First-principles data

Task: estimate the DFT-HSE06 result for AuGaLaNi (space group #160) (remark: without LO-TO splitting).
Answer: highest optical phonon frequency at Γ 195 cm^-1

Q: What does MS0 give for Cu2HgZrSe2Te2 (space group Fmm2) (+2% biaxial strain in the (100) plane)?
A: The calculated energy gap is 0.5 eV.

Q: What does DFT-r2SCAN give for AlB2LaO6 (space group #148)?
A: The a-axis length is 4.804 Å, the unit-cell parameter c is 15.83 Å, the crystallographic density Dx is 4.464 g/cm^3 and the average nearest-neighbor distance is 1.537 Å.

Task: estimate the DFT-PBEsol result for Hg3ZnS4 (space group P-43m) (remark: doubtful).
Answer: mean phonon thermal conductivity κph at a temperature of 300 K 1.289 W/m-K and direction-averaged lattice contribution to the thermal conductivity at 300 K with every element isotopically pure 1.297 W/m-K

Task: estimate the DD-r²SCANH result for CdMg2O6Zn3 (space group #156) (-0.8% biaxial strain in the (10-10) plane).
Answer: calculated energy gap 4.1 eV

Q: What does PET-OMat-S (machine-learned potential) give for BaGePtZn2 (space group #107)?
A: The E_f is -0.5 eV per atom.

Q: What does PET-OMat-S (machine-learned potential) give for MgC2 (space group P42/mnm) (-0.5% biaxial strain in the (001) plane)?
A: The energy relative to the unstrained structure is 0.461 meV atom⁻¹ and the average in-plane stress (tensile positive) is -1.154 GPa.

Q: What does HISS give for CdPb2SnTe4 (space group #160)?
A: The calculated minimum vertical band gap is 1.239 eV and the reciprocal of the direction-averaged inverse hole effective mass is 0.444 m_0.

Q: What does DFT-HSE06 give for Ba2NbO6Ti (space group #225) (at 6 GPa)?
A: The calculated energy gap is 0.0 eV.

Q: What does AM05 give for Fe4HfNi2Ti5 (space group #139) (remark: doubtful: it includes the strain energy of another functional's geometry)?
A: The mixing enthalpy with respect to P4/mmm Hf3Fe2Ni and P4/mmm Ti3Fe2Ni is 21.07 meV atom⁻¹.

Task: estimate the DFT-HSE06 result for S5SeTi2Zr (space group #8) (on the lattice of ZrSn2S5Se).
Answer: calculated minimum vertical band gap 1.275 eV

Task: estimate the MACE-MPA-0 (machine-learned potential) result for W5Cu (space group P4/mmm).
Answer: cell volume per atom 15 Å³/atom

Task: estimate the DFT-r2SCAN result for BeHg6Te7 (space group #160).
Answer: crystallographic density Dx 7.417 g/cm^3, average nearest-neighbor distance 2.754 Å, a-axis length 4.560 Å, unit-cell parameter c 78.55 Å and avg. NN distance at the Be site (4 neighbors) 2.637 Å

Task: estimate the MS-PBEl result for VPd (space group P4/nmm) (remark: doubtful).
Answer: mean Fermi velocity ⟨vF⟩ 2.613 10⁵ m/s

Q: What does DFT-PBEsol give for BaO3P (space group #12) (remark: doubtful: it relaxed to a cell whose proportions differ from the given one's by over 8%)?
A: The E_f is -2.1 eV per atom.

Task: estimate the BEEF-vdW result for AuIn4Sb5 (space group #44).
Answer: E_f 0.0 eV per atom

Q: What does PBEsol+D3(BJ) give for HgMgS2 (space group #160)?
A: The θD from elastic constants is 192.9 K.

Task: estimate the DFT-PBEsol result for Cd2MgO6W (space group #146) (remark: without LO-TO splitting).
Answer: highest optical phonon frequency at Γ 798 cm^-1

Task: estimate the DFT-PBEsol result for C3Si2Zr (space group #44) (remark: without LO-TO splitting).
Answer: highest optical phonon frequency at Γ 790 cm^-1

Q: What does WC give for AgHgMg2Zn2 (space group #12) (+1.5% biaxial strain in the (001) plane)?
A: The density of states within about 0.2 eV of the Fermi energy is 0.273 states/eV per atom.

Q: What does G0W0+BSE give for lead tetrachloride (space group #15)?
A: The Eb^exc of the direct-exciton ground state is 1.388 eV, the energy of the first bright exciton is 3.171 eV and the real part of the complex refractive index at 589 nm with excitonic effects is 1.895.

Task: estimate the DFT-r2SCAN result for F6HfSr (space group #225).
Answer: cell volume per atom 22 Å³/atom
When F6HfSr (P21/c) is measured, the volume is 15.94 Å³/atom (293 K, diffraction).

Q: What does DFT-r2SCAN give for Ti6ZnSb2 (space group P-62m)?
A: The E_f is -0.4 eV per atom.

Task: estimate the DFT-PBEsol result for Hg2S5Zn3 (space group #160).
Answer: wavenumber of the lowest-lying optical phonon at the Brillouin zone centre (negative if imaginary) 22.94 cm^-1